1. Zn2Ag3In3 [P-6m2]: BLYP (remark: doubtful: it relaxed to a cell whose proportions differ from the given one's by over 8%) calculated band gap 0.0 eV
2. Cu2O [Pn-3m]: GW (G0W0 from PBEsol) calculated band gap 1.3 eV [measured: band gap 2.1 eV (direct)]
3. AlTaO4 [P2/c]: r2SCAN calculated band gap 4.2 eV
4. WMo [P4/mmm], on the lattice of WRu: PBE+SOC calculated band gap 0.0 eV
5. ordered In0.75Ga0.25P [P-43m], -2.4% strain applied along the [110] axis: PBE0@PBE calculated band gap 2.2 eV [measured: In0.75Ga0.25P (P63mc): band gap 1.6 eV (nanostructure, 10 K, photoluminescence assigned to band-to-band emission)]
6. orthorhombic LaLuO3, (010) plane strained biaxially by +1.6%: HSE06@PBE calculated band gap 7.4 eV [measured: unstrained LaLuO3 (perovskite, Pnma): optical gap 5.6 eV]
7. FeSb3 [Im-3], -2.4% uniaxial strain along [111], other dimensions held: PBE calculated band gap 0.0 eV [measured: FeSb3 (skutterudite, Im-3): band gap 0.02 eV (approximate, from transport; annealed multilayer film, electrical transport)]
8. ordered Si0.5Ge0.5 [Pmma], shear strain of +3.6% between the [010] and [100] directions: GFN1-xTB (tight binding) calculated band gap 0.0 eV [measured: Si0.5Ge0.5 (alloy, amorphous): optical gap 1.43 eV (film, hydrogenated a-Si,Ge:H, about 50 at.% Ge, magnetron sputtered, Tauc plot)]
9. wurtzite MgO: GW (G0W0 from PBE) calculated band gap 5.7 eV [measured: MgO (Fm-3m): band gap 7.7 eV (approximate)]
10. 3R-MoSSe, (0001) plane strained biaxially by -3%: rVV10 calculated band gap 0.8 eV [measured: MoSSe (Janus 1H monolayer, P3m1): optical gap 1.75 eV (monolayer, 77 K, photoluminescence)]
11. delta-WN [P-6m2], biaxially strained by +1.6% in the (0001) plane, cell otherwise fixed: PBEsol calculated band gap 0.0 eV
12. Mg6ZnO7 [R-3m]: MS2 calculated band gap 3.8 eV
13. MnFe2Ni9 [P4/mmm], (110) plane strained biaxially by +1.5%: PBEsol calculated band gap 0.0 eV
14. BaCaZr2O6 [I-42m]: WC calculated band gap 3.7 eV
15. ordered In0.5Al0.5N [P3m1], +1.5% strain applied along the [0001] axis: PBE calculated band gap 0.5 eV [measured: In0.5Al0.5N (alloy, wurtzite, P63mc): optical gap 2.56 eV (film, sputtered on sapphire, degenerate n-type 10^20-10^21 cm-3, Burstein-Moss shifted)]
16. GaAl5N6 [Cm]: PBE calculated band gap 3.6 eV
17. ordered Sc0.5Ga0.5N [P4/mmm], +1.6% strain applied along the [110] axis: optB88-vdW calculated band gap 0.0 eV
18. ReRu9 [P-6m2], biaxially strained by +1% in the (0001) plane, cell otherwise fixed: LDA calculated band gap 0.0 eV
19. InGa3Al2N6 [P-4m2], (110) plane strained biaxially by -1.5%: HSE06@PBE calculated band gap 2.5 eV
20. La2Au4AgAl [R-3m]: PW91 calculated band gap 0.0 eV
21. anatase TiO2 [I41/amd]: r2SCAN calculated band gap 2.5 eV [measured: band gap 3.2 eV (anatase)]
22. ordered Mg0.5Zn0.5O [P3m1]: HSE06@PBE calculated band gap 3.5 eV [measured: Mg0.5Zn0.5O (alloy, P63mc): band gap 4.5 eV (film)]
23. Cd2ZnF6 [P-3m1]: LDA (VWN) calculated band gap 2.7 eV
24. Cu2InGaO4 [P-3m1]: r²SCAN0 calculated band gap 2.6 eV